Simulation summary

We ran GW (G0W0@PBEsol) on GaAlNP (Pmc21) and found that its calculated minimum direct band gap is 1.192 eV.
When In₅P₃As₂ (R3m, rhombohedral) (at 6 GPa) is calculated with PW91, the calculated minimum direct band gap is 0.403 eV. Experiment gives In5P3As2 (alloy, F-43m) a band gap of 0.93 eV (film, 4 K, photoluminescence).
We ran HSE06+D3(BJ) on MgZnO₂ (R-3m, rhombohedral) (-1% uniaxial strain along [11-20]) and found that its calculated minimum direct band gap is 4.041 eV. As measured, MgZnO2 (alloy, P63mc) has a band gap of 4.5 eV (film).
When Ba₂HfO₄ (I4/mmm, tetragonal) is calculated with WC, the calculated minimum direct band gap is 3.548 eV.
When Ta₃SeI₇ (P6₃mc, hexagonal) (at 2 GPa) is calculated with LDA, the calculated minimum direct band gap is 0.580 eV.
When GeSi₃O₈ (C2/m, monoclinic) is calculated with HSE06@PBE, the calculated minimum direct band gap is 5.918 eV.
We ran PBE0@PBE on CdPbO₂ (P4mm, tetragonal) and found that its calculated minimum direct band gap is 3.675 eV.
We ran HSE06 on RbLiTa₂O₆ (R32, rhombohedral) (on the lattice of KLiTa2O6) and found that its calculated minimum direct band gap is 3.850 eV.
We ran WC on Mg2Cd2SeTe3 (Cm) and found that its calculated minimum direct band gap is 1.128 eV.
When Rb₂KInF₆ (Fm-3m, cubic) (+3.6% biaxial strain in the (001) plane, other dimensions held) is calculated with HSE06@PBE, the calculated minimum direct band gap is 7.502 eV.
When SnHf₃O₈ (P3m1, trigonal) (+1.6% biaxial strain in the (0001) plane) is calculated with LDA, the calculated minimum direct band gap is 3.772 eV.
We ran PBEsol on Li2PbHfSe4 (Pmm2) and found that its calculated minimum direct band gap is 0.582 eV.
When WMoTe₄ (P-6m2, hexagonal) is calculated with GW (G0W0@PBE), the calculated minimum direct band gap is 1.263 eV.
We ran HSE06@PBE on Tl₃Cl₂I (P-6m2, hexagonal) and found that its calculated minimum direct band gap is 2.659 eV.
We ran HSE06@PBE on β-silicon nitride (P6₃/m, hexagonal) (+1.2% uniaxial strain along [1-100]) and found that its calculated minimum direct band gap is 6.057 eV. Measurements on unstrained Si3N4 (cubic spinel, Fd-3m) find a band gap of 4.8 eV (powder, soft X-ray absorption and emission spectroscopy).
When Mg₂Zn₃O₅ (R-3m, rhombohedral) (+1% uniaxial strain along [11-20]) is calculated with PBE, the calculated minimum direct band gap is 1.611 eV. Measurements on Zn0.6Mg0.4O (alloy, wurtzite, P63mc) find an optical gap of 4.35 eV (film, 298 K, approximate, excitonic absorption edge, barrier layers, optical transmittance).
We ran GW (G0W0@PBEsol) on BaMg2P2 (P-3m1) (+2.25% biaxial strain in the (0001) plane) and found that its calculated minimum direct band gap is 2.588 eV.
We ran PBE0@PBE on cubic cesium lead bromide and found that its calculated minimum direct band gap is 2.879 eV.
We ran PBEsol on Ba₃CdF₈ (Pm, monoclinic) (-1.2% uniaxial strain along [100]) and found that its calculated minimum direct band gap is 4.790 eV.
We ran HSE06@PBE on ZnAl₂GeN₄ (Pm, monoclinic) (on the lattice of ZnAl2SnN4) and found that its calculated minimum direct band gap is 2.451 eV.
When copper aluminum oxide (R-3m, rhombohedral) (on the lattice of CuRhO2) is calculated with PBE, the calculated minimum direct band gap is 2.412 eV.
We ran HSE06@PBE on HfSi₂O₆ (C222, orthorhombic) (at 8 GPa) and found that its calculated minimum direct band gap is 6.943 eV.
We ran PBEsol on potassium metasilicate (Cmc2₁, orthorhombic) and found that its calculated minimum direct band gap is 3.938 eV.
When InGaAl₂P₄ (P3m1, trigonal) (+3% biaxial strain in the (0001) plane) is calculated with GW (G0W0@PBE), the calculated minimum direct band gap is 1.534 eV.
When SnGeSi₂O₈ (Cmm2, orthorhombic) (-1% uniaxial strain along [100]) is calculated with LDA, the calculated minimum direct band gap is 1.948 eV.
We ran revPBE+D3 on trigonal selenium (P3₂21, trigonal) (-1.5% uniaxial strain along [11-20]) and found that its calculated minimum direct band gap is 0.548 eV. Experiment gives unstrained Se (P3221) a smallest direct gap of 1.95 eV (at an unstated temperature).
We ran r²SCAN on Mg₅ZnO₆ (C2/m, monoclinic) and found that its calculated minimum direct band gap is 4.421 eV.
When B1 lead selenide is calculated with r²SCAN, the calculated minimum direct band gap is 0.672 eV. As measured, PbSe (Fm-3m) has a smallest direct gap of 0.29 eV (rocksalt, 300 K, direct).
We ran GLLB-SC on HfZr2TiO8 (P2) (+1.5% shear strain between [010] and [001]) and found that its calculated minimum direct band gap is 5.463 eV.
We ran PBE0@PBE on Mg₃Zn₅O₈ (Pm, monoclinic) and found that its calculated minimum direct band gap is 4.014 eV.
When a nanosheet of BiSbSeTe₂ (+1.5% uniaxial strain in its plane, at right angles to a shortest lattice vector) is calculated with PBE, the calculated minimum direct band gap is 0.936 eV.
We ran HSE06@PBE on Si2N2O (Cmc21) (+3.6% biaxial strain in the (010) plane) and found that its calculated minimum direct band gap is 5.814 eV.